As measured, FeCr2S4 (Fd-3m) has a net moment of 0.269 μB/atom (at 4.2 K, by magnetometry, on a single crystal). When FeCr2S4 (iron chromium sulfide) (space group Fd-3m) is calculated with HSE06, the net moment is 0.29 μB per atom. We ran PBEsol on AuMn3Zn2 (space group Cmmm) (+1.6% uniaxial strain along [001], other dimensions held) and found that its net moment is 1.63 μB per atom. When DyNbS4 (space group I-4m2) (at 3 GPa) is calculated with revTPSS, the net moment is 0.84 μB per atom. When FeCoB (space group Pbcm) is calculated with LAK, the net moment is 1.30 μB per atom. We ran revPBE+U on MnS (manganese monosulfide) (space group R-3m) and found that its net moment is 0.00 μB per atom. We ran HSE06 on MnSe4Y2 (space group Fd-3m) (on the lattice of Y2ZnSe4) and found that its net moment is 0.71 μB per atom. When Cr2In2O7 (space group R-3m) is calculated with PBE+U, the net moment is 0.09 μB per atom. When FeMn2Ni (space group P4mm) is calculated with PBEsol (remark: doubtful), the net moment is 0.52 μB per atom. When NdS (neodymium monosulfide) (space group Fm-3m) (+1% biaxial strain in the (001) plane) is calculated with PBE, the net moment is 1.84 μB per atom. When Fe4SrZr (space group F-43m) (spins ferromagnetic) is calculated with LDA, the net moment is 1.13 μB per atom. When Fe1.5Ge (alloy, Ni2In type, P63/mmc) is measured, the saturation moment per atom is 0.84 μB. We ran PBEsol on Fe3Ge2 (space group P-6m2) and found that its net moment is 1.06 μB per atom. When Br2CuFV (space group P2/m) (at 5 GPa) is calculated with r2SCAN, the net moment is 0.60 μB per atom. We ran PW91 on WVO4 (space group Cmmm) and found that its net moment is 0.35 μB per atom. When Co6LuNaO8 (space group R-3) is calculated with PBE+U, the net moment is 0.00 μB per atom. We ran PBE on FePd2 (space group P-3m1) and found that its net moment is 1.22 μB per atom. We ran vdW-DF-cx on cubic perovskite potassium nickel trifluoride (+1.5% biaxial strain in the (001) plane) and found that its net moment is 0.00 μB per atom. When Sr2LaNi3O7 (space group Pmm2) is calculated with PBE+U, the net moment is 0.39 μB per atom. In the lab, Co0.5Ni0.5 (alloy, Fm-3m) shows a saturation moment per atom of 1.14 μB. When CoNi (space group R-3m) is calculated with PBEsol, the net moment is 1.17 μB per atom. We ran PBEsol on Mn3Fe2Ni (space group Pmm2) (remark: doubtful) and found that its net moment is 0.35 μB per atom. When Nb2O8TaV (space group P2/m) (-1.5% biaxial strain in the (100) plane) is calculated with LDA, the net moment is 0.19 μB per atom. When Cs2O7Sb2V2 (space group P-3m1) is calculated with PBE+U, the net moment is 0.00 μB per atom. When GeMn6Sn (space group P4/mmm) (+0.5% uniaxial strain along [100]) is calculated with PBE (remark: not the ground state), the net moment is 1.60 μB per atom. We ran HSE06 on Cr2Se3 (dichromium triselenide) (space group R-3) (on the lattice of Cr2S3) and found that its net moment is 0.00 μB per atom. We ran PBEsol on CoLiNbO4 (space group P4_322) and found that its net moment is 0.43 μB per atom. In the lab, Li2MgMn3O8 (P4332) shows a net moment of 0.643 μB/atom (roughly, at 1.8 K, by magnetisation measurements, on a polycrystal). We ran RPBE on Li2MgMn3O8 (space group R-3m) and found that its net moment is 0.64 μB per atom. In the lab, CoFe (CuZn type, Pm-3m) shows a saturation moment per atom of 2.35 μB (0 K, ordered state). We ran PBE on CoFe (space group Imma) and found that its net moment is 1.87 μB per atom. We ran HSEsol on Cl3Mn2N3Sc2 (space group P-6m2) and found that its net moment is 0.72 μB per atom. We ran LDA on BiFe2AlO6 (space group R3) (+3.6% shear strain between [1-100] and [0001]) and found that its net moment is 0.00 μB per atom. Experiment gives FePt3 (disordered, Fm-3m) a saturation moment per atom of 1 μB (disordered by plastic deformation, 24.9 at.% Fe). We ran PBEsol on isoferroplatinum (FePt3) (remark: not the ground state) and found that its net moment is 1.09 μB per atom. When AlFe6SbZr4 (space group P-3m1) (spins ferromagnetic) is calculated with LAK, the net moment is 0.75 μB per atom. When CdCu3O8SiSn (space group R3m) is calculated with r²SCAN+D3(BJ)-ATM, the net moment is 0.21 μB per atom. When 1T-VSe2 (space group P-3m1) (on the lattice of PtSe2) is calculated with LDA, the net moment is 0.43 μB per atom.